DFT results

At the MACE-MPA-0+D3(BJ) (machine-learned potential) level, wurtzite CdSe (space group P6_3mc) (uniaxial [1-100] strain of +2.4%) shows a ΔE vs. the undeformed cell of 1.724 meV per atom and a tension-positive uniaxial stress of 0.820 GPa.
According to PET-OMat-S (machine-learned potential), RhNi6Cu (space group P4/mmm) has a volume of 11.4 Å³ per atom.
According to r2SCAN, Bi2Se3 (space group P31c) has a volume of 30.8 Å³ per atom. In experiments on Bi2Se3 (R-3m), the volume is 28.38 Å³/atom (diffraction).
According to r²SCAN+D3(BJ), HfZrSeTe5 (space group Pm) has a theoretical density of 7.196 g/cm3, an average nearest-neighbor distance ⟨d_NN⟩ of 2.792 Å, a lattice constant a of 5.817 Å, a unit-cell edge length b of 3.914 Å, a cell parameter along the c axis of 10.11 Å and a cell angle beta (conventional cell) of 98.29 °.
According to r2SCAN, SrPbSn2O6 (space group P4_2/mcm) has a ΔE_f of -2.06 eV atom⁻¹.
According to PET-OMat-S (machine-learned potential), Fe5BSi2 (space group I4/mcm) has a volume of 10.3 Å³ per atom.
At the r2SCAN level, Ga4BPAs4 (space group Imm2) (+2% biaxial strain in the (100) plane) shows a volume of 20.9 Å³ per atom.
At the rev-vdW-DF2 level, AlB2N3 (space group P-3m1) shows a computed bandgap of 0.00 eV.